Calculated properties

Crystal & Symmetry & System & Functional & Remark & Result & experimental value \\
\hline
ordered MoS$_{1.5}$Te$_{0.5}$ & No. 8 & 2D sheet, 1L & LDA & doubtful: it includes the strain energy of another functional's geometry & energy of formation -0.8 eV per atom & - \\
ThSi (thorium monosilicide) & No. 194 & - & PBEsol & - & density of states within about 0.4 eV of the Fermi level 0.625 states/eV per atom & - \\
FeCo2Si & Fm-3m & (110) surface, 7.8 Å film & PBEsol & - & mean distance to the nearest neighbour 2.363 Å; distance between the film's outermost nuclei 6.002 Å; shortest distance between two atoms 2.317 Å & - \\
ordered FeSe$_{0.5}$Te$_{0.5}$ & No. 129 & 2D sheet, 3-layer & PBE+D3(BJ) & - & mean distance to the nearest neighbour 2.437 Å; height between the outermost atoms 15.48 Å; mean spacing of the layers 6.007 Å & - \\
ordered W$_{0.25}$Mo$_{0.75}$N & No. 187 & (11$\bar{2}$0)-oriented surface, 5.7 Å thick film & PBEsol & - & surface energy 2.7 J/m² & - \\
ordered In$_{0.5}$Ga$_{0.5}$Se$_{0.5}$Te$_{0.5}$ & No. 8 & 2D sheet, 1L & HSE06@PBE & - & theoretical band gap 2.0 eV & - \\
ordered Mg$_{0.75}$Zn$_{0.25}$O & No. 221 & Cu substituting for Mg, substituted fraction x = 1/12 & B3LYP & doubtful & theoretical widest gap near the Fermi level 3.005 eV & - \\
CNTi$_{2}$ & No. 166 & neutral H interstitial, 28-atom supercell, elemental reference states & r²SCAN & doubtful: it includes the strain energy of another functional's geometry & defect formation energy 1.8 eV & - \\
ordered HgS$_{0.5}$Se$_{0.5}$ & No. 156 & (11$\bar{2}$0)-oriented surface, 8.5 Å thick film & PBE+D3 & - & electron affinity 4.6 eV & - \\
3R-NbS2 & R3m & sheet, 1 layer & optB88-vdW & - & work function 6.3 eV & - \\
mullite-type Al$_{4}$Bi$_{2}$O$_{9}$ & - & neutral Bi vacancy, supercell of 30 atoms & PBEsol & - & mean outward shift of the defect site's first shell of neighbours 0.222 Å; largest shift of a host atom 0.535 Å & - \\
ordered YGa$_{0.5}$Al$_{0.5}$N$_{2}$ & No. 8 & (010)-oriented surface, 8.7 Å thick film & PBEsol & - & surface energy 0.8 J/m² & - \\
Ga2PSb & P3m1 & (11-20) surface, 6.1 Å film & PBEsol & - & theoretical band gap 0.3 eV & - \\
rock salt scandium mononitride & No. 225 & - & r²SCAN & - & volume 11 Å³ per atom & volume = 11.46 Å³/atom (diffraction) \\
CrCS & Pmn21 & (100) surface, 7.2 Å film & PBEsol & doubtful: the cell's symmetry or starting geometry may have kept it from a lower structure & distance between the film's outermost nuclei 7.167 Å & - \\
CdI2-type hafnium disulphide & - & 2D sheet, 2-layer & r2SCAN+rVV10 & - & ionization potential 6.7 eV & - \\